DFT results

tetragonal Au2CaO4 [I41/a, No. 88] by r2SCAN+U -> net spin moment 0.00 μB/atom
La5ZnPb3 [P63/mcm] by r²SCAN -> modulus of rigidity 21 GPa, E-modulus 55 GPa
iseite (Mo3Mn2O8) by r²SCAN -> heat of formation -2.10 eV atom⁻¹
orthorhombic Fe4Ho3Ge4 [Immm, No. 71] by r²SCAN -> heat of formation -0.53 eV atom⁻¹
orthorhombic CdMg2S3(310) surface [Cmc21, No. 36] by r2SCAN+rVV10 -> specific surface energy 0.66 J m⁻²
orthorhombic Ag3Sb [Pmmn, No. 59] by r2SCAN, from the Fermi surface -> mean intraband plasma frequency 3.31 eV
B2 nickel monoaluminide [Pm-3m, No. 221] by r²SCAN -> modulus of rigidity 84 GPa, E-modulus 218 GPa [experimental value: shear modulus = 71.5 GPa (polycrystal, 295 K), Young's modulus = 206 GPa (B2)]
monoclinic TiAg2Te3 [C2/m, No. 12] by r²SCAN -> heat of formation -0.43 eV atom⁻¹